[DFT (LDA)] GaB3N2As2 in Pmm2: average volume per atom = 13 A^3/atom
[GFN1-xTB (tight binding)] GaAl2As2P in Cm, +3.6% uniaxial strain along [100]: average volume per atom = 23 A^3/atom
[DFT-PBE] alpha-Sn: average volume per atom = 37 A^3/atom; vs observed: volume 34.19 Å³/atom (diffraction)
[DFT-PBEsol] Zr2Mo5CrN8 in P2/m, pressurized to 9 GPa: average volume per atom = 10 A^3/atom